Simulation summary

Calculations on Hf4C2NCl2 (P-3m1, trigonal) with r2SCAN+D4 yield a bulk modulus of 79 GPa.
With r2SCAN, we obtain for NbMoCH (P4/mmm, tetragonal) a bulk modulus of 286 GPa.
With r2SCAN, we obtain for Mn3FePd6 (Cm) a bulk modulus of 152 GPa.
With r2SCAN, we obtain for dysprosium iron boride (Dy3Fe2B10) (P2/m, monoclinic) a bulk modulus of 185 GPa.
Calculations on bismuth tin selenide (BiSnSe3) (R3m, rhombohedral) with r2SCAN+rVV10 yield a bulk modulus of 37 GPa.
With r2SCAN, we obtain for LiAgCdSnSe4 (I-4, tetragonal) a bulk modulus of 40 GPa.
With r2SCAN, we obtain for Hf2Co2SnBi (P-4m2) a bulk modulus of 133 GPa.
With r2SCAN, we obtain for zinc vanadium nitride (ZnV4N3) (P-6m2, hexagonal) a bulk modulus of 236 GPa.
Calculations on Cu2Ta4O11 (C2/c) with r2SCAN+U yield a bulk modulus of 197 GPa.
Calculations on manganese platinum silicide (MnPtSi) (F-43m, cubic) with r2SCAN yield a bulk modulus of 140 GPa.
Calculations on Sr4Sb2Se (Cc, monoclinic) with r2SCAN+rVV10 yield a bulk modulus of 36 GPa.
With r2SCAN+rVV10, we obtain for GeS2 (Pmc2_1, orthorhombic) a bulk modulus of 24 GPa. Measurements on GeS2 (amorphous) find a bulk modulus of 13.5 GPa.
With r2SCAN+U, we obtain for NiO2 (Pnma) a bulk modulus of 168 GPa.
With r2SCAN, we obtain for NaNbSiO5 (Pnma, orthorhombic) a bulk modulus of 108 GPa.
With r2SCAN+rVV10, we obtain for ordered ZnTe0.8Se0.2 (P3m1, trigonal) a bulk modulus of 54 GPa.
With r2SCAN+D4, we obtain for Ga2Ge2SeS (R3m) a bulk modulus of 38 GPa.
With r2SCAN, we obtain for LaAsO4 (I4_1/amd, tetragonal) a bulk modulus of 117 GPa.
With r2SCAN, we obtain for CaB2C14 (Cmm2) a bulk modulus of 102 GPa.
Calculations on KCaWReO8 (P2/c) with r2SCAN yield a bulk modulus of 47 GPa.
With r2SCAN+U+rVV10, we obtain for Cr3VO6 (R3) a bulk modulus of 237 GPa.
With r2SCAN, we obtain for manganese copper arsenide (MnCuAs) (Pnma, orthorhombic) a bulk modulus of 94 GPa.
With r2SCAN, we obtain for sodium indium iridium sulfide (Na2InIrS4) (P2/c, monoclinic) a bulk modulus of 62 GPa.
With r2SCAN, we obtain for Sc4SbS3 (P6_3/mmc, hexagonal) a bulk modulus of 95 GPa.
Calculations on nickel telluride (NiTe2) (Pnma, orthorhombic) with PBEsol yield a bulk modulus of 76 GPa. Measurements on NiTe2 (P-3m1) find a bulk modulus of 53.3 GPa (synchrotron powder XRD at room temperature).
With r2SCAN+rVV10, we obtain for yttrium bismuth oxide (YBiO4) (C2/c, monoclinic) a bulk modulus of 156 GPa.
With r2SCAN, we obtain for the Sm-Mn-Ga compound SmMnGa (Pnma, orthorhombic) a bulk modulus of 69 GPa.
With r2SCAN, we obtain for Zr2ZnO (P63/mmc) a bulk modulus of 137 GPa.
Calculations on the Nb-Mo-In-Sn compound Nb5MoInSn (Pmm2, orthorhombic) with r2SCAN yield a bulk modulus of 174 GPa.
Calculations on CrGeRuO6 (P4_2nm, tetragonal) with r2SCAN+U yield a bulk modulus of 237 GPa.
With r2SCAN, we obtain for Na4TeO5 (P-1, triclinic) a bulk modulus of 66 GPa.
Calculations on ScAl3(BO3)4 (R32, rhombohedral) with r2SCAN+rVV10 yield a bulk modulus of 214 GPa.
With r2SCAN, we obtain for niobium technetium nickel boride (Nb5TcNi2B6) (Cm, monoclinic) a bulk modulus of 278 GPa.